C4H10Cl2N10Zn [#15], at a pressure of 4 GPa | HSE06 | calculated VBM–CBM gap 5.70 eV
VTa8 [#139], lattice parameters set to VMo8 values | r2SCAN+SOC | calculated VBM–CBM gap 0.00 eV
YCdAl [#194] | LDA | calculated VBM–CBM gap 0.00 eV
Ir3CuN [#221] | HSE06 | calculated VBM–CBM gap 0.00 eV
Rh2NiAl4 [R-3m], -4.5% biaxial strain in the (0001) plane | PBEsol | calculated VBM–CBM gap 0.00 eV
AlGaNAs [#25], ordering with Pmm2 symmetry, 22% of pairs unlike | SCAN | calculated VBM–CBM gap 0.00 eV
LuScMn4C4 [#22], (001) in-plane biaxial strain of +1.2% | r2SCAN+SOC | calculated VBM–CBM gap 0.00 eV
CdMnSSe [#25], lattice parameters set to CdZnSSe values | r2SCAN | calculated VBM–CBM gap 0.51 eV
In4NSb3 [#160], at a pressure of 1.5 GPa | HSE06 | calculated VBM–CBM gap 0.00 eV
Ba4SiF4 [#12] | r2SCAN | calculated VBM–CBM gap 0.00 eV
CdAg4As2 [#166] | vdW-DF-cx | calculated VBM–CBM gap 0.00 eV
VNi3Se4 [P-42m], -1% biaxial strain in the (001) plane | PBEsol+DMFT | calculated VBM–CBM gap 0.00 eV
TaVO5 [P-1] | PBEsol | calculated VBM–CBM gap 1.66 eV
Cd4HgS5 [R-3m] | r2SCAN (remark: doubtful: the gap is so narrow that the bands may be crossed or inverted) | calculated VBM–CBM gap 0.07 eV
barium aluminum niobate [#225] | PBEsol | calculated VBM–CBM gap 3.08 eV
ordered Ga0.5Al0.5P0.5As0.5 [#25], at a pressure of 3 GPa | M08-SO | calculated VBM–CBM gap 3.51 eV
Rb2Ag2HfTe4 [#12] | ωB97X | calculated VBM–CBM gap 4.87 eV
Pb3O2Br2 [#12] | DD-PBE0 | calculated VBM–CBM gap 2.25 eV
In7P5As2 [I-4m2] | PBEsol | calculated VBM–CBM gap 0.25 eV
CoPd2 [#12], ferromagnetic (010) sheets with alternating magnetization | HSE06 | calculated VBM–CBM gap 0.00 eV
Ca4N2Se [#63], at a pressure of 20 GPa | HSE06 | calculated VBM–CBM gap 1.91 eV
Cs5KSb2 [P-6m2], on the lattice of Cs5KBi2 | HSE06 | calculated VBM–CBM gap 0.47 eV
CuCd2GaS4 [#121] | SCAN0 | calculated VBM–CBM gap 2.75 eV
rutile-type ruthenium(IV) oxide, [110], [001] shear strain component = +3% | PBEsol | calculated VBM–CBM gap 0.00 eV [experimental value: unstrained RuO2 (P42/mnm): band gap = 0 eV (a metal, no gap)]